Within DFT (PBE), MnSe₂O₆ (space group P2₁/c) is found to have a highest spin magnetic moment among all atomic sites of 2.717 Bohr magnetons.
In experiments on unstrained SiC (β, F-43m), the density is 3.16 g/cm³. 3C-SiC (space group F-43m) (+0.5% biaxial strain in the (001) plane) was studied in DFT (PBEsol), where its ρ equals 3.195 g cm⁻³, its mean nearest-neighbor separation equals 1.892 Å, its shortest bond length from C to its first coordination sphere equals 1.892 Å, its longest C bond length in the first coordination shell equals 1.892 Å and its out-of-plane strain normal to (001) equals -0.354 %.
GaAl2P3 (space group I-4m2) was studied in HSE06@PBE, where its calculated E_gap equals 2.27 eV.
As measured, SnO2 (P42/mnm) has a C33 of 449.6 GPa (single crystal), a C44 of 103.1 GPa (cassiterite (rutile structure), 298 K), a Poisson's ratio of 0.29 (298 K), a longitudinal speed of sound of 7.14 km/s (rutile, polycrystal), a transverse speed of sound of 3.75 km/s (polycrystal, ultrasonic) and a Debye temperature of 555 K (single crystal, from elastic constants, from ultrasonic elastic constants). rutile SnO2 (space group P42/mnm) was studied in r2SCAN meta-GGA, where its second-order elastic constant C33 equals 437.2 GPa, its second-order elastic constant C44 equals 99.43 GPa, its Voigt-Reuss-Hill Poisson ratio ν_VRH equals 0.295, its longitudinal acoustic velocity (polycrystalline average) equals 7.000 km/s, its transverse acoustic velocity vT in polycrystalline form equals 3.772 km/s and its θD from elastic constants equals 546.2 K.
Within DFT (PBE), AlTlPAs (space group Pmn2₁) is found to have a volume of 25.8 Å^3/atom.
ordered Hg₀.₂₅Zn₀.₇₅S (space group P3m1) was studied in GW (G0W0 from PBE), where its calculated Eg (direct) equals 1.445 eV.
Within MACE-MPA-0 (machine-learned potential), Ba3HfPb2O9 (space group P4/mmm) is found to have a lowest q = 0 optical phonon frequency ν_opt (minus sign if imaginary) of 49.46 cm⁻¹.
ordered Si₀.₅Ge₀.₅ (space group R3̄m) was studied in GFN1-xTB (tight binding), where its volume equals 23.2 Å^3/atom.
Within r²SCAN+D3(BJ), SnZrSe₄ (space group C2/m) (+1% strain applied along the [001] axis) is found to have a length of lattice vector a of 13.90 Å, a b lattice parameter of 3.787 Å, a lattice constant c of 6.755 Å, a ρ of 5.552 g cm⁻³, a mean nearest-neighbor separation of 2.690 Å and a shortest bond length from Se to its first coordination sphere of 2.685 Å.
Within DFT (PBE), Zn₂CaTe₃ (space group P3m1) (P = 2 GPa) is found to have a volume of 32.0 Å^3/atom.
Sn₆SiC₅ (space group Cm) was studied in optB86b-vdW, where its near-Fermi-level density of states (DOS, window half-width ≈ 0.4 eV) equals 0.257 states/eV per atom.
Within PET-OMAD-S (machine-learned potential), ordered Si₂.₅Ge₀.₅C₂ (space group R3m) is found to have a formation energy of -0.03 eV per atom.
B₄N₃P (space group Cm) (+1.5% biaxial (001) strain at constant perpendicular cell length) was studied in DFT (PBEsol), where its static dielectric constant equals 9.0.
Within HSE06 hybrid DFT, Be₄CdSe₅ (space group I4̄m2) is found to have a calculated Eg (direct) of 3.248 eV.
Ge₂Ga₂Te₅ (space group P3̄m1) ((0001) biaxial strain, ε = -1.2%) was studied in rVV10 (remark: doubtful), where its elastic strain energy equals 1.940 meV atom⁻¹.
Within DFT-LDA, B11 CuTi is found to have a near-Fermi-level density of states (DOS, window half-width ≈ 0.2 eV) of 0.607 states/eV per atom and a mean Fermi speed of 3.938 10⁵ m/s.
CoCu (space group P-6m2) was studied in MACE-MPA-0 (machine-learned potential), where its GH equals 59.21 GPa, its modulus of elasticity (Hill average) equals 158.4 GPa, its second-order elastic constant C11 equals 278.5 GPa, its second-order elastic constant C12 equals 175.1 GPa, its second-order elastic constant C13 equals 74.32 GPa and its second-order elastic constant C33 equals 273.1 GPa.
GeSb2Se2Te2 (space group I-4m2) was studied in PET-MAD-S 1.6 (machine-learned potential) (remark: without LO-TO splitting), where its highest Γ-point phonon frequency equals 135 cm⁻¹.
Experiment gives unstrained HfSiO4 (phase not stated) an electronic permittivity of 3.8. HfSiO4 (space group I-4m2) (-1.5% biaxial strain in the (001) plane) was studied in DFT-LDA, where its lowest q = 0 optical phonon frequency ν_opt (minus sign if imaginary) equals 190.1 cm⁻¹, its direction-averaged optical dielectric constant equals 3.903, its direction-averaged n(0) equals 1.976 and its birefringence n∥ − n⊥ relative to the optic axis equals 0.048.
BiSbSe₃ (space group R3m) was studied in DFT (PBEsol), where its formation energy equals 0.02 eV per atom.
Experiment gives SiO2 (P42/mnm) an optical gap of 8.75 eV (single crystal, 290 K, optical absorption threshold). Within PBE0, stishovite (silica) (space group P4₂/mnm) is found to have a calculated E_gap of 8.32 eV.
Within DFT-LDA, Sn₄GeSi₇ (space group Cm) (+2% strain applied along the [010] axis) is found to have a near-Fermi-level density of states (DOS, window half-width ≈ 0.4 eV) of 0.099 states/eV per atom, an elastic strain energy of 2.844 meV atom⁻¹ and a uniaxial tensile stress (negative in compression) of 2.022 GPa.
Within DFT (PBE), Al₅CuW₂ (space group P4/mmm) is found to have a volume of 14.8 Å^3/atom.
Experimentally, S (Fddd) at ambient pressure has a volume of 25.78 Å³/atom (diffraction). sulfur (S) (space group P3₂21) (P = 1 GPa) was studied in PET-OMat-S+D3(BJ) (machine-learned potential), where its volume equals 21.4 Å^3/atom.